Simulation summary

Task: estimate the r²SCAN result for BaNiC2O6 (R-3m) (remark: not the ground state).
Answer: volume 12.0 Å³/atom

Q: What does rev-vdW-DF2 give for a sheet of In2Sb2STe5 (on the lattice of Bi2Sb2STe5)?
A: The computed band gap is 0.00 eV.

Task: estimate the GGA-PBE result for V6Rh7Al16 (I4/mmm).
Answer: largest spin moment on one atom 1.830 μB

Task: estimate the GGA-PBEsol result for NaVCoP2 (I-4m2).
Answer: volume 14.4 Å³/atom

Task: estimate the mTASK result for C2H6Mg (P21/c).
Answer: computed band gap 7.13 eV

Task: estimate the DFT-LDA result for BiSF (P3m1).
Answer: mean electron mass 0.49 m_e

Task: estimate the LDA+U result for NpBr3 (P63/m) (+2.4% biaxial strain in the (0001) plane).
Answer: volume 28.9 Å³/atom
Measurements on unstrained NpBr3 (P63/m) find a volume of 29.73 Å³/atom (diffraction).

Task: estimate the GGA-PBEsol result for Al4Ru5 (I4/mmm) (remark: doubtful).
Answer: density of states within about 0.2 eV of the Fermi level 0.720 states/eV per atom

Q: What does GGA-PBEsol give for H-type La2Si2O7 (under uniaxial strain of +1.5% in the [010] direction) (remark: without LO-TO splitting)?
A: The top optical phonon is 1001 cm-1.

Task: estimate the r²SCAN result for ScPb2TaO6 (P4/mmm) (in the ScPb2VO6 lattice).
Answer: computed band gap 2.15 eV

Q: What does PET-OMAD-S (machine-learned potential) give for La8IrRuZn6 (Cmmm) (at 2 GPa)?
A: The volume is 23.4 Å³/atom.

Task: estimate the PET-OMat-S (machine-learned potential) result for ordered GaP0.8Sb0.2 (R3m).
Answer: bulk modulus 65 GPa

Q: What does GGA-PBEsol give for Cu3VSe4 (Imm2)?
A: The volume is 19.9 Å³/atom.

Task: estimate the GGA-PBEsol result for TaNbCo2 (P21/m).
Answer: energy of formation -0.22 eV/atom

Task: estimate the PET-OMat-S (machine-learned potential) result for Ru2Cu3PtAl6 (P4/mmm).
Answer: shear modulus (Hill average) 68.63 GPa, Young's modulus (Hill average) 178.6 GPa, elastic constant C11 210.4 GPa, elastic constant C12 119.7 GPa, elastic constant C13 119.5 GPa and elastic constant C33 207.4 GPa

Q: What does r²SCAN give for Ti4AgAl5 (P4/mmm)?
A: The density of states within about 0.2 eV of the Fermi level is 0.650 states/eV per atom.

Task: estimate the SOGGA result for Li4SiGeS6 (Cm) ((001) biaxial strain, ε = +1.5%).
Answer: energy relative to the unstrained cell 1.674 meV/atom and mean in-plane stress, positive in tension 1.013 GPa

Q: What does r2SCAN+D3(BJ) give for Pt5SSe8Te (P3m1) ((0001) plane strained biaxially by +2%, remaining dimensions unchanged)?
A: The energy relative to the unstrained cell is 11.94 meV/atom and the mean in-plane stress, positive in tension is 4.383 GPa.

Task: estimate the r2SCAN+D3(BJ) result for C16H10HgN4O2 (P-1).
Answer: mean electron mass 1.03 m_e

Q: What does r²SCAN give for Ba2TiSnO6 (P4/mmm)?
A: The computed smallest direct gap is 3.258 eV.

Task: estimate the MACE-MPA-0 (machine-learned potential) result for HfZrLiCuSn4 (Pmm2).
Answer: shear modulus (Hill average) 46.44 GPa, Young's modulus (Hill average) 119.3 GPa, Poisson's ratio (Hill average) 0.284, longitudinal speed of sound in a polycrystal 4.303 km/s, transverse speed of sound in a polycrystal 2.363 km/s and elastic Debye temperature 287.3 K

Task: estimate the QSGW result for NaRhS2 (R-3m).
Answer: computed smallest direct gap 2.440 eV

Q: What does GGA-PBEsol give for hexagonal close-packed Al (at 5 gigapascals)?
A: The density of states within about 0.2 eV of the Fermi level is 0.408 states/eV per atom, the mean Fermi velocity is 14.47 10⁵ m/s and the enthalpy relative to the bcc structure is -73.89 meV/atom.

Task: estimate the MS-PBEl result for Ni2Cu4Al9 (P-3m1) (at 5 GPa).
Answer: density of states within about 0.4 eV of the Fermi level 0.226 states/eV per atom

Task: estimate the GGA-PBEsol result for ordered GaP0.6As0.4 (C2) ((010) biaxial strain, ε = -3%).
Answer: mean electron mass 0.30 m_e

Q: What does MN12-SX give for C2HgN2 (I-42d) (at 2 GPa)?
A: The computed smallest direct gap is 6.303 eV.

Q: What does PET-OMat-S+D3(BJ) (machine-learned potential) give for C2N2Te2 (P2_12_12_1) (remark: doubtful: it relaxed to a cell whose proportions differ from the given one's by over 8%)?
A: The volume is 23.5 Å³/atom.

Q: What does mBEEF give for BeCN2 (I-42d) ((001) biaxial strain, ε = -0.75%)?
A: The volume is 9.4 Å³/atom.

Q: What does r²SCAN give for Hf5Ga3 (P63/mcm) (-0.8% biaxial strain in the (0001) plane)?
A: The volume is 19.2 Å³/atom.
Experimentally, unstrained Hf5Ga3 (P63/mcm) has a volume of 19.48 Å³/atom (diffraction).

Task: estimate the GW (G₀W₀@r2SCAN) result for La2PbI2 (R-3m) ((001) biaxial strain, ε = -1%).
Answer: onset of strong absorption (10 per μm) 0.860 eV, reflectance at 589 nm 24.46 %, refractive index at 589 nm 2.492, extinction coefficient at 589 nm 1.001, refractive index at 193 nm 1.624 and extinction coefficient at 193 nm 1.807

Q: What does r2SCAN+D3(BJ) give for Mo2W2S7Te (P3m1) (under uniaxial strain of +1.6% in the [11-20] direction)?
A: The volume is 18.9 Å³/atom.

Task: estimate the DD-RSH-CAM result for SrCl2 (P6_3/mmc).
Answer: computed band gap 6.34 eV
Measurements on SrCl2 (Fm-3m) find a band gap of 7.5 eV (Cl K and L2).